Simulation summary

Q: What does PET-OMat-S+D3(BJ) (machine-learned potential) give for trigonal ordered Sc0.5In0.5N (P3m1, trigonal) (+1.5% (0001) biaxial strain)?
A: The average volume per atom is 15.1 Å3/atom.

Q: What does DFT-PBEsol give for GaCu2InO4 (P-3m1)?
A: The average volume per atom is 12.5 Å3/atom.

Q: What does PET-MAD-S 1.6+D3(BJ) (machine-learned potential) give for trigonal ordered HfS1.2Se0.8 (P-3m1, trigonal) (P-3m1 ordering, 10% unlike pairs)?
A: The average volume per atom is 23.4 Å3/atom.

Task: estimate the DFT-PBE result for monoclinic Y4AsO4Cl (P2/m, monoclinic) (uniaxial [010] strain of +0.5%).
Answer: average volume per atom 17.4 Å3/atom

Q: What does DFT-PBEsol give for O3-sodium chromium oxide (uniaxial [1-100] strain of -2%) (remark: not the ground state)?
A: The average volume per atom is 10.0 Å3/atom.

Task: estimate the rev-vdW-DF2 result for orthorhombic SiCN2H5BrCl2 (Pmm2, orthorhombic) (at p = 1.5 GPa).
Answer: average volume per atom 14.0 Å3/atom

Task: estimate the DFT (r2SCAN) result for orthorhombic Zr4CN3 (Pmmm, orthorhombic) (at p = 3 GPa).
Answer: average volume per atom 12.2 Å3/atom

Task: estimate the DFT-PBE result for Sc3In2N5 (Immm).
Answer: average volume per atom 12.2 Å3/atom

Task: estimate the DFT-PBEsol result for monoclinic Tl2SrPbI6 (C2/m, monoclinic) (-1.5% (001) biaxial strain).
Answer: average volume per atom 39.9 Å3/atom

Task: estimate the DFT-PBE result for rhombohedral ordered Sn0.6Ge0.2Si0.2 (R3m, rhombohedral) (-3% (0001) biaxial strain).
Answer: average volume per atom 29.2 Å3/atom

Task: estimate the rev-vdW-DF2 result for hexagonal ordered W0.25Mo0.75S2 (P63/mmc, hexagonal).
Answer: average volume per atom 17.9 Å3/atom

Task: estimate the PET-MAD-S 1.6 (machine-learned potential) result for SrPbZrNbO6 (P4mm) (at 5 GPa).
Answer: average volume per atom 13.4 Å3/atom

In experiments on unstrained LiZnP (F-43m), the volume is 16.08 Å³/atom (diffraction).
Q: What does SCAN give for Nowotny–Juza lithium zinc phosphide (uniaxial [110] strain of +1.5%)?
A: The average volume per atom is 15.5 Å3/atom.

Task: estimate the PET-OMAD-S+D3(BJ) (machine-learned potential) result for trigonal ordered In0.25Ga0.75Se0.5S0.5 (P3m1, trigonal) (at p = 3 GPa).
Answer: average volume per atom 21.3 Å3/atom

Q: What does vdW-DF-C09 give for B3Al3N4P2 (Cm)?
A: The average volume per atom is 10.9 Å3/atom.

Q: What does PW91 give for cubic Au4NF (P-43m, cubic) (at p = 10 GPa)?
A: The average volume per atom is 17.5 Å3/atom.

As measured, W (Im-3m) has a volume of 15.85 Å³/atom (298 K, diffraction).
Q: What does DFT-PBE give for bcc wolfram?
A: The average volume per atom is 16.0 Å3/atom.

Q: What does MACE-MPA-0+D3(BJ) (machine-learned potential) give for rhombohedral ScGa2AlO6 (R3, rhombohedral)?
A: The average volume per atom is 9.9 Å3/atom.

Q: What does PET-OMat-S (machine-learned potential) give for trigonal Y3C2Br (P-3m1, trigonal) (+1.5% (0001) biaxial strain)?
A: The average volume per atom is 20.2 Å3/atom.

Q: What does DFT (LDA) give for tetragonal HfZn2Ge (P4/mmm, tetragonal)?
A: The average volume per atom is 15.4 Å3/atom.

In the lab, Pd (Fm-3m) shows a volume of 14.75 Å³/atom (diffraction).
Q: What does DFT-PBEsol give for Pd (Cmcm)?
A: The average volume per atom is 15.3 Å3/atom.

When AgAl (R-3m) is measured, the volume is 17.18 Å³/atom (diffraction).
Task: estimate the EAM (force field) result for AgAl (R-3m) (started as R-3m).
Answer: average volume per atom 16.7 Å3/atom

Task: estimate the rev-vdW-DF2 result for trigonal WSnS3Se (P3m1, trigonal).
Answer: average volume per atom 21.0 Å3/atom

In the lab, unstrained MnTe (P63/mmc) shows a volume of 25.20 Å³/atom (diffraction).
Q: What does MACE-MPA-0 (machine-learned potential) give for α-manganese monotelluride (P63/mmc, hexagonal) (uniaxial [1-100] strain of +1%)?
A: The average volume per atom is 24.0 Å3/atom.

Q: What does DFT-PBEsol give for orthorhombic TiHf2NbO8 (Cmm2, orthorhombic)?
A: The average volume per atom is 11.7 Å3/atom.

When unstrained AgPt3 (Pm-3m) is measured, the volume is 14.83 Å³/atom (diffraction).
Q: What does DFT (r2SCAN) give for L12 AgPt3 (Pm-3m, cubic) (uniaxial [001] strain of -1.5%)?
A: The average volume per atom is 15.6 Å3/atom.

Task: estimate the PET-OMAD-S (machine-learned potential) result for rhombohedral LaScBiAlO6 (R3, rhombohedral) (uniaxial [1-100] strain of -2.4%).
Answer: average volume per atom 12.9 Å3/atom

Task: estimate the DFT-PBEsol result for cubic Ni2HgGe (Fm-3m, cubic).
Answer: average volume per atom 13.8 Å3/atom

Q: What does DFT (r2SCAN) give for hexagonal strontium digallide (SrGa2) (P6/mmm, hexagonal)?
A: The average volume per atom is 25.9 Å3/atom.

Q: What does DFT-PBEsol give for monoclinic AgBiO2 (C2/m, monoclinic) (uniaxial [001] strain of +1.2%)?
A: The average volume per atom is 18.1 Å3/atom.

Task: estimate the PET-MAD-S 1.6 (machine-learned potential) result for monoclinic ordered Ga0.5Al0.5P0.75As0.25 (Pm, monoclinic) (uniaxial [100] strain of +1.2%).
Answer: average volume per atom 21.1 Å3/atom

Experiment gives Ca (Fm-3m) a volume of 43.34 Å³/atom (diffraction).
Task: estimate the DFT-PBE result for fcc Ca (Fm-3m).
Answer: average volume per atom 42.2 Å3/atom